BGaAlP3 in Imm2, (010) surface, 7.2 Å film
functional: revPBE+D3(BJ)
electron affinity: 4.70 eV

chalcopyrite copper aluminum selenide, (110) facet, 7.9 Å film
functional: PBEsol
electron affinity: 4.04 eV

BaHfTe3 in Pnma, (100) surface, 8.0 Å film
functional: PBEsol
electron affinity: 4.53 eV

wurtzite cadmium(II) telluride in P63mc, (10-10) facet, 7.9 Å film
functional: HSE06@PBE
electron affinity: 3.58 eV
measured: CdTe (cubic, F-43m): electron affinity = 4.28 eV

monoclinic GeSiN2O in Cm, (010) facet, 4.5 Å film
functional: PBE
electron affinity: 5.72 eV

wurtzite indium monophosphide in P63mc, (10-10) facet, 14.4 Å film
functional: r²SCAN
electron affinity: 3.99 eV
measured: InP (zincblende, F-43m): electron affinity = 4.35 eV (300 K)

rhombohedral Sb2SeTe2 in R3m, 2D slab, 1 layer
functional: r2SCAN+D4
remark: doubtful
electron affinity: 4.10 eV

α-germanium(II) sulfide, 2D slab, 3 layers
functional: rVV10
electron affinity: 3.61 eV
measured: GeS (Pnma): electron affinity = 4.11 eV (photoemission ionisation energy minus band gap)

MnBi2Te4, neutral tellurium-on-bismuth antisite in a sheet, 28-atom cell
functional: PBEsol
remark: doubtful
electron affinity: 4.64 eV

rhombohedral ordered AlP0.2As0.8 in R3m, (11-20) facet, 6.0 Å film
functional: PBE
electron affinity: 5.04 eV

γ-gallium monoselenide in R3m, 2D slab, 3 layers
functional: r2SCAN+D3(BJ)
electron affinity: 3.84 eV
measured: GaSe (phase not stated): electron affinity = 3.35 eV

zinc-blende GaAs in F-43m, (110) surface, 22.0 Å film
functional: r²SCAN
electron affinity: 3.98 eV
measured: electron affinity = 4.07 eV (single crystal, (110) face, photoelectric threshold minus gap)

monoclinic ordered Ga0.5Al0.5As in Cm, (010) facet, 8.0 Å film
functional: PBE
electron affinity: 3.97 eV

ordered Ga0.5Al0.5P, (11-20) slab, about 8 Å thick ({110} on the underlying cubic axes), with Sb for the outermost P
functional: HSE06@PBE
electron affinity: 3.84 eV

trigonal ordered Cd0.5Hg0.5Te in P3m1, (11-20) facet, 9.1 Å film
functional: optB88-vdW
electron affinity: 3.84 eV

wurtzite cadmium monosulfide, (10-10) facet, 7.1 Å film
functional: HSE06@PBE
electron affinity: 4.12 eV
measured: CdS (P63mc): electron affinity = 4.5 eV (approximate value)